CoSc₂ in I4/mcm / HSE06 / lowest optical phonon frequency at Γ (imaginary shown as negative): 122.4 cm⁻¹
Sr2AlTaO6 in I4/m / GGA-PBEsol / mean atomic volume: 12 Å3/atom
zinc molybdenum oxide in P2₁/c, -1.5% isotropic strain within the (001) plane / GGA-PBEsol (remark: without LO-TO splitting) / maximum zone-center phonon frequency (no LO-TO splitting): 1000 cm⁻¹ [experimental value: unstrained ZnMoO4 (P2/c): highest zone-centre phonon = 878 cm⁻¹ (powder, FT-Raman)]
In2Se5S in P1, +2% uniaxial strain along [001] / r²SCAN+D3(BJ) / lowest optical phonon frequency at Γ (imaginary shown as negative): 36.27 cm⁻¹
VSn₃S₇Te in P3m1 / BEEF-vdW (remark: doubtful: it relaxed to a cell whose proportions differ from the given one's by over 8%) / density of states within about 0.4 eV of the Fermi energy: 0.260 states/eV per atom / spin polarization around the Fermi energy: 62.96 % / maximum local spin moment: 1.424 Bohr magnetons
SnMgCl₆ in R3̄ / GGA-PBEsol / mean atomic volume: 23 Å3/atom
Sc₃C in R3̄c / SevenNet-0 (machine-learned potential) / heat of formation: -0.5 eV/atom
Al₄Ni₂IrRu in Pmm2 / GGA-PBEsol / heat of formation: -0.7 eV/atom
CaAgMgSi2 in I-4m2 / LDA / calculated E_gap: 0.0 eV
TiLa₂MgO₆ in R3̄ / r²SCAN / static dielectric constant: 45 [experimental value: TiLa2MgO6 (P21/c): static permittivity = 27.6 (powder, microwave resonator)]
Ga₃AuPd₂Mg₃ in P6̄2m / LAK / calculated E_gap: 0.0 eV
GaBr₂I in P1̄ / PET-MAD-S 1.6+D3(BJ) (machine-learned potential) / shear modulus (VRH average): 5.15 GPa / VRH-averaged elastic modulus E: 13.00 GPa / polycrystalline Poisson's ratio ν (Hill average): 0.262